At the r2SCAN0 level, half-Heusler LuPtBi [F$\bar{4}$3m, cubic] shows a volume of 23.9 Å³/atom. Experimentally, Na3AlF6 (P21/c) has a volume of 11.74 Å³/atom (diffraction). At the rev-vdW-DF2 level, monoclinic Na$_3$AlF$_6$ shows a volume of 11.9 Å³/atom.